Zr3NbAl2C2 (space group P3m1), (11-20) surface, 8.1 Å film; HSE06; calculated band gap: 0.0 eV
Cs2SrMnBr6(10-10) slab (space group P-3m1), 20.0 Å thick; HISS; calculated band gap: 5.1 eV
Ta4Nb (space group I4/m); HISS; calculated band gap: 0.0 eV
Ta4Ir5Zn(110) slab (space group P4/mmm), 8.1 Å thick; r2SCAN+rVV10; calculated band gap: 0.0 eV
Ca5LaN4(010) slab (space group C2/m), 5.4 Å thick; r2SCAN; calculated band gap: 0.0 eV
Cs4IrS3O (space group P1); HSEsol (remark: not the ground state); calculated band gap: 1.0 eV
Zr5RhZn4(110) slab (space group P4/mmm), 7.0 Å thick; HSE06; calculated band gap: 0.0 eV
CaMg6Y2 (space group P6/mmm); optB88-vdW; calculated band gap: 0.0 eV
USb2O6 (space group C2/m), free-standing 2D crystal, 2L; HSE06+D3(BJ); calculated band gap: 3.1 eV
InAu3Sn3 (space group R-3); HSE06; calculated band gap: 0.0 eV
Ag2In (space group Cmcm), (001) surface, 12.0 Å film; HSE06; calculated band gap: 0.0 eV
LaO2 (space group P-1); r2SCAN; calculated band gap: 0.0 eV
MgCdZn3Te5(100) slab (space group Imm2), 6.6 Å thick; MS0; calculated band gap: 1.9 eV
Ba2MgAu, film with its surfaces parallel to the (110) planes, thickness: approx. 8 Å, indexing: ordered cell, substitution: Cu for outermost Au; HSE06; calculated band gap: 0.0 eV
InGa3N2Sb2(11-20) slab (space group R3m), 5.7 Å thick; HSE06; calculated band gap: 0.5 eV
TiRuIrAl, film with its surfaces parallel to the (110) planes, approx. thickness 11 Å, Ga instead of the outermost Al; PBEsol; calculated band gap: 0.0 eV
CaRuCoSi2(100) slab (space group I-4m2), 10.0 Å thick; HSEsol; calculated band gap: 0.0 eV
BaCu2Se2 (space group Pnma); LDA; calculated band gap: 0.8 eV [measured: band gap = 1.63 eV (diffuse reflectance)]
Al5InGa2Sb4As4 (space group P1); HISS+SOC; calculated band gap: 0.8 eV
Ru2Rh2Co3(11-20) slab (space group R3m), 6.5 Å thick; PBEsol; calculated band gap: 0.0 eV
Ba2GeO2Te2(010) slab (space group P2_1/m), 6.4 Å thick; PBEsol; calculated band gap: 2.0 eV
BaCaGa6SiGe (space group Amm2); r2SCAN; calculated band gap: 0.0 eV
CrIr5(10-10) slab (space group P-62m), 8.1 Å thick; HSE06; calculated band gap: 0.0 eV
Sr2PdCuAs4(010) slab (space group Amm2), 11.0 Å thick; HSE06; calculated band gap: 0.0 eV
YRhAl4Ge2 (space group R-3m), (11-20) surface, 6.1 Å film; PBEsol; calculated band gap: 0.0 eV
V3Mo(110) slab (space group Fm-3m), 4.2 Å thick; HISS; calculated band gap: 0.0 eV
Pd6Pt2Zn3Cd (space group I4mm); PBEsol; calculated band gap: 0.0 eV
InAl3P2Sb2 (space group Cm); HSE06; calculated band gap: 0.9 eV
CoIn2(101) slab (space group I4/mcm), 8.4 Å thick; HSE06; calculated band gap: 0.0 eV
V7Si (space group I4/mmm); r2SCAN; calculated band gap: 0.0 eV
BaZrN2, film with its surfaces parallel to the (100) planes, approx. thickness 10 Å, Sr instead of the outermost Ba; sX-LDA; calculated band gap: 1.7 eV
FePSe (space group P2_1/c); SOGGA11-X; calculated band gap: 2.6 eV